DFT results

With HSE06, as a correction to r2SCAN+rVV10, we obtain for the (11-20) surface of ZnInAsTe (space group R3m) an ionisation energy by HSE06 of 5.39 eV and an electron affinity by HSE06 at the most stable face of 4.25 eV.
Calculations on tetragonal Mn₂Ga₅ (100) (space group P4/mbm, no. 127) with BEEF-vdW, on RPBE's structures yield an adsorption energy of O by BEEF-vdW of -0.43 eV, an adsorption energy of N by BEEF-vdW of 0.04 eV and an adsorption energy of N less that of O by BEEF-vdW of 0.47 eV.
Calculations on inverse perovskite Sr₃GeO (space group Pnma, no. 62) with HSE06 yield a volume of 26 Å³ per atom. Measurements on Sr3GeO (Pnma) find a volume of 25.73 Å³/atom (diffraction).
With r²SCAN, we obtain for the (110) surface of B2 TiCo (space group Pm-3m) (remark: on (110), C next to Ti, H to Co and Ti) a barrier to splitting adsorbed CH4 in r2SCAN of 0.69 eV, a barrier to splitting gaseous CH4 in r2SCAN of 0.554 eV and a transition-state energy for splitting CH4 in r2SCAN of 0.55 eV.
With r²SCAN, we obtain for tetragonal ScTiAs (space group I4/mmm, no. 139) (NM calculation) a formation energy of -1.1 eV per atom.
With r2SCANh, we obtain for trigonal Ag₁₇CuIn₉Al₉O₃₆ (space group P3m1, no. 156) a net magnetic moment of 0.0 μB per atom.
With r²SCAN, we obtain for trigonal NaVTeO₆ (space group P3̄1c, no. 163) a net magnetic moment of 0.0 μB per atom.
Calculations on a C interstitial defect (Cᵢ) in tetragonal Ca₃Ta₂O₈ (space group I4₁/a, no. 88) with the study of a defect in DD-RSH-CAM (with r2SCAN's lattice and size correction) yield a defect's donor level by DD-RSH-CAM, below the conduction-band bottom of 2.64 eV and a defect's deepest level by DD-RSH-CAM, from the nearer band edge of 3.61 eV.
Calculations on LiCu3S3 (space group R-3) with r²SCAN yield a bulk modulus of 52 GPa.
Calculations on a neutral vacant vanadium site (Va_V) in triclinic Ca₂V₂O₇ (space group P1̄, no. 2) (V-rich conditions) with r²SCAN yield a formation energy of 11.4 eV.
Calculations on orthorhombic ScPd₃Au₂ (131) (space group Cmmm, no. 65) with r²SCAN yield a work function of 4.6 eV.
With HSE06, we obtain for Ag2HgSiTeSe3 (space group Cm) a computed least direct gap of 0.86 eV.
With r²SCAN, we obtain for the (10-11) surface of MoP (space group P-6m2) a surface energy of 2.1 J/m².
With HSE06, we obtain for zinc-blende GaSb (space group F-43m) a computed band gap of 0.9 eV. As measured, GaSb (F-43m) has a band gap of 0.8 eV (80 K, optical absorption edge).
With DD-r2SCANH with spin-orbit coupling, we obtain for Mg2ZnSe2S (space group Cmc21) a computed band gap of 4.4 eV.
Calculations on chalcopyrite LiGaTe₂ (space group I4̄2d, no. 122) with the study of doping limits (r2SCAN, against HSE06's band edges) yield a n-type doping limit below the conduction-band bottom of 0.85 eV, a p-type doping limit above the valence-band top of 0.19 eV and a higher doping limit of 0.85 eV.
Calculations on Gd2Al3Si4 (space group Cmce) with r²SCAN (remark: the magnetic order is undecided) yield a largest atomic moment of 7.08 μB, a magnetisation of 1.00 T, a size of the spin polarisation at Fermi level of 18 % and a lead of parallel spins over the best other order of 0.0 meV per magnetic atom.
Calculations on a Pd atom occupying an In lattice site (PdIn) in rhombohedral ordered In₀.₂Ga₀.₈Sb (space group R3m, no. 160) with r2SCAN+rVV10, against HSE06's band edges yield a defect's acceptor level, above the valence-band top of 0.20 eV and a defect's deepest level, from the nearer band edge of 0.20 eV.
With r²SCAN, we obtain for Ni27ZnSi26 (space group Pm-3m) a density of 6.69 g/cm³, an energy above competing phases of 211 meV/atom, a cohesive energy of 4.86 eV/atom and a states at Fermi level of 0.22 per eV per atom.
Calculations on orthorhombic Na₂AgAlP₂ (space group Ibam, no. 72) with r2SCAN+rVV10 yield a density of 3.47 g/cm³, an energy above competing phases of -8 meV/atom and a cohesive energy of 3.25 eV/atom.
Calculations on monoclinic Li₂FeGaO₄ (space group Pc, no. 7) with HSE06 yield a computed least direct gap of 4.91 eV.
With r²SCAN, we obtain for orthorhombic CeRhGa₃ (space group Cmcm, no. 63) a density of 7.91 g/cm³, an energy above competing phases of -10 meV/atom, a cohesive energy of 4.37 eV/atom and a states at Fermi level of 0.49 per eV per atom.
Calculations on tetragonal CuIn₂Se₄ (space group I4̄, no. 82) with r2SCAN+rVV10 yield a bulk modulus of 39 GPa.
Calculations on rhombohedral Li₂MoO₄ (space group R3̄, no. 148) with r²SCAN yield a formation energy of -2.3 eV per atom. Experimentally, it has a formation enthalpy of -1520 kJ/mol (298.15 K, National Bureau of Standards evaluation of thermochemical measurements).
With G₀W₀@r2SCAN (with r2SCAN's spin-orbit coupling added), we obtain for orthorhombic BiGaS₃ (space group Ama2, no. 40) a computed least direct gap by G0W0 with spin-orbit coupling of 2.39 eV and a computed excess of the least direct gap over the band gap by G0W0 with spin-orbit coupling of 0.14 eV.
Calculations on the (130) surface of Zr3CuN (space group Cmcm) with r²SCAN yield a work function of 3.7 eV.
Calculations on tetragonal BeCdSi₂P₄ (space group I4̄, no. 82) with HSE06 yield a formation energy of -0.3 eV per atom.
With r2SCAN+rVV10, we obtain for monoclinic Li₂MgSiO₄ (space group Pc, no. 7) a volume of 10 Å³ per atom. In experiments on Li2MgSiO4 (P21/c), the volume is 10.51 Å³/atom (diffraction).
With r²SCAN, we obtain for MgV3O9 (space group C2/c) (remark: the magnetic order is undecided) a largest atomic moment of 0.32 μB, a magnetisation of 0.06 T and a lead of parallel spins over the best other order of 2 meV per magnetic atom.
With r²SCAN, we obtain for hexagonal Mg₉Si₅ (112̄3) (space group P6₃/m, no. 176) (remark: on (11−23), C next to Mg, H to Si) an energy of CH4's fragments side by side in r2SCAN of -0.53 eV.
With HSE06, we obtain for monoclinic CuPt₂Se₄ (space group P2/m, no. 10) a computed band gap of 0.4 eV.
Calculations on the (102) surface of La2MoO6 (space group I41/acd) with r2SCAN+rVV10 yield a surface energy of 1.0 J/m².